Calculated properties

crystal  space group  case  method  remark  result  experiment
GaInAsSb  R3m, no. 160  under biaxial strain of -3% in the (0001) plane  PET-MAD-S 1.6 (machine-learned potential)  -  atomic volume 27.6 Å³ per atom  -
rutile TiO2  P4_2/mnm, no. 136  under biaxial strain of +2.4% in the (001) plane  PBEsol  -  out-of-plane strain normal to (001) -1.383 %  -
V2TiHfO8  Imm2, no. 44  -  PBE  doubtful: it includes the strain energy of another functional's geometry  E_f -2.75 eV/atom  -
y-Y2Si2O7  -  -1% strain applied along the [100] axis  PBEsol  -  atomic volume 12.7 Å³ per atom  unstrained Y2Si2O7 (P21/m): volume = 12.79 Å³/atom (diffraction)
GeCPb6  Cm, no. 8  -  PBEsol  -  near-Fermi-level density of states (DOS, window half-width ≈ 0.2 eV) 0.401 states/eV per atom  -
ZrHf3Se8  Amm2, no. 38  -  AM05  -  computed bandgap 0.19 eV  -
Ga2PtIrSc4  R-3m, no. 166  under biaxial strain of -0.8% in the (0001) plane  PBEsol  -  near-Fermi-level density of states (DOS, window half-width ≈ 0.2 eV) 0.491 states/eV per atom; elastic strain energy 1.806 meV atom⁻¹; mean in-plane stress (negative in compression) -1.879 GPa  -
LiNa3S4  P-3m1, no. 164  +2.4% biaxial strain parallel to (0001), zero out-of-plane strain  PBEsol  -  electron effective mass 0.79 mₑ  -
ZnMg3Se4  Pm-3m, no. 221  -  PBEsol  -  E_f -1.04 eV/atom  -
Co6WTa  P4/mmm, no. 123  -  PBEsol  -  atomic volume 11.3 Å³ per atom  -
Ga3In2Sb5  I-4m2, no. 119  -  PBEsol  -  E_f -0.09 eV/atom  -
SnLiMg  F-43m, no. 216  -  PBE  without LO-TO splitting  highest phonon wavenumber at q = 0 (without LO–TO splitting) 371 cm^-1  -
ZrZnK2O4  F-43m, no. 216  at 3 gigapascals  PBEsol  -  computed minimum direct band gap 2.235 eV  -
In4TeSeS2  P3m1  -  PBE+D3(BJ)  -  c44 9.92 GPa  -
AlB3N4  Imm2, no. 44  at 4.5 gigapascals  GLLB-SC  doubtful  direction-averaged hole mass mh (harmonic mean) 1.173 mₑ  -
cubic ReK2Br6  Fm-3m, no. 225  -  MACE-MPA-0 (machine-learned potential)  not the ground state  atomic volume 34.2 Å³ per atom  volume = 31.65 Å³/atom (diffraction)
LaTiAl2O6  P-3m1  -  PBEsol  -  net magnetic moment μ 0.10 Bohr magnetons per atom  -
ZnMgO2  P3m1, no. 156  at 3 gigapascals  PBEsol  -  (V − V0)/V0 -2.142 %  -
Cu2MnS3O9  P-1, no. 2  -  PBE+U  -  atomic volume 15.4 Å³ per atom  -
SnCl4  P2/c  -  vdW-DF-cx  -  atomic volume 25.7 Å³ per atom  -
tetragonal WO3  P4/nmm, no. 129  under biaxial strain of -1.5% in the (001) plane  PET-OMat-S (machine-learned potential)  -  frequency of the lowest Γ-point optical mode (negative values denote imaginary frequencies) -111.0 cm^-1  -
PtTiS2Se2  P2/m, no. 10  -  r2SCAN  -  computed bandgap 0.28 eV  -
Co2RhRu  P4/mmm, no. 123  -  PET-OMat-S (machine-learned potential)  -  E_f 0.14 eV/atom  -
InMnNi2  Fm-3m, no. 225  -  PBE  -  near-Fermi-level density of states (DOS, window half-width ≈ 0.2 eV) 0.697 states/eV per atom; mean Fermi speed 4.527 10⁵ m/s; spin polarization ratio near the Fermi energy -35.33 %; highest spin magnetic moment among all atomic sites 3.542 μ_B  ordered moment = 3.7 μB (for Mn, 15 K, XMCD)